Crystal	Symmetry	System	Functional	Result	experiment
C2H3HgClN	P2_1/m	-	r2SCAN+D3(BJ)	volume 13 Å^3/atom	-
γ-MgH2	Pbcn	-	MACE-MPA-0 (machine-learned potential)	volume 10 Å^3/atom	MgH2 (P42/mnm): volume = 10.27 Å³/atom (diffraction)
C18H12N4	P-1	+3% biaxial strain in the (001) plane	HSE06+D3	calculated Eg 2.5 eV	-
GeSiO3	P2/c	-	PBEsol	enthalpy of formation -2.1 eV per atom	-